DFT-PBEsol gives CoPt4Ni [P4/mmm] an incompressibility of 264 GPa.
SevenNet-0 (machine-learned potential) predicts that TiTaNb2Ge2 [P4mm] (remark: doubtful: the cell is unstable against strain in DFT) has an incompressibility of 187 GPa.
DFT-PBEsol gives CaMgSe2 [R-3m] an incompressibility of 58 GPa.
rVV10 gives Hf3SnSe5Te3 [P3m1, #156] an incompressibility of 32 GPa.
DFT-PBEsol predicts that Mg4PdCu [I422, #97] has an incompressibility of 64 GPa.
hybrid DFT (HSE06) predicts that NiRhAl2 [P3m1] has an incompressibility of 142 GPa.
SevenNet-0 (machine-learned potential) gives KZn2BO3Br2 [R32, #155] an incompressibility of 27 GPa.
In the lab, NbN (hexagonal epsilon-NbN, P63/mmc) at ambient pressure shows a bulk modulus of 373.3 GPa (ceramic, 300 K, ultrasonic interferometry). PET-OMAD-S (machine-learned potential) predicts that WC-type NbN [P-6m2, #187] (at 2.5 GPa) has an incompressibility of 307 GPa.
SevenNet-0 (machine-learned potential) predicts that MgHgO2 [C2/c, #15] has an incompressibility of 82 GPa.
DFT-PBEsol predicts that TaNi2Cu [Pmmm, #47] has an incompressibility of 216 GPa.
DFT-PBEsol gives In2Ga2PSb3 [R3m, #160] an incompressibility of 52 GPa.
PET-OMat-S (machine-learned potential) gives In2AlGaN3Sb [Pm] an incompressibility of 90 GPa.
MACE-MPA-0 (machine-learned potential) gives TaNiGa [I4mm, #107] an incompressibility of 188 GPa.
DFT-PBEsol gives NaLi5O6 [Cm] an incompressibility of 59 GPa.
HSE12s predicts that Sc6TaSbO2 [Fm-3m, #225] has an incompressibility of 110 GPa.
DFT-PBEsol gives Ba4Ra2As3I3 [P-1, #2] an incompressibility of 26 GPa.
hybrid DFT (HSE06) gives InGaAsBi [P3m1, #156] an incompressibility of 49 GPa.
PET-OMAD-S (machine-learned potential) gives Ir2CuAl6 [P-3m1, #164] an incompressibility of 112 GPa.
PET-OMat-S (machine-learned potential) gives HfRuCu4 [F-43m, #216] an incompressibility of 172 GPa.
DFT (LDA) gives Cu2ZnGeSe4 [I-4] an incompressibility of 75 GPa.
DFT-PBEsol gives HfMoZn4 [F-43m, #216] an incompressibility of 156 GPa.
PET-OMat-S (machine-learned potential) gives MgIn2Se2Te2 [P1] an incompressibility of 23 GPa.
DFT-PBEsol gives Ca3S2Se [Immm] an incompressibility of 58 GPa.
When Rh (Fm-3m) is measured, the bulk modulus is 271 GPa (fcc). DFT (r2SCAN) predicts that face-centered cubic Rh has an incompressibility of 283 GPa.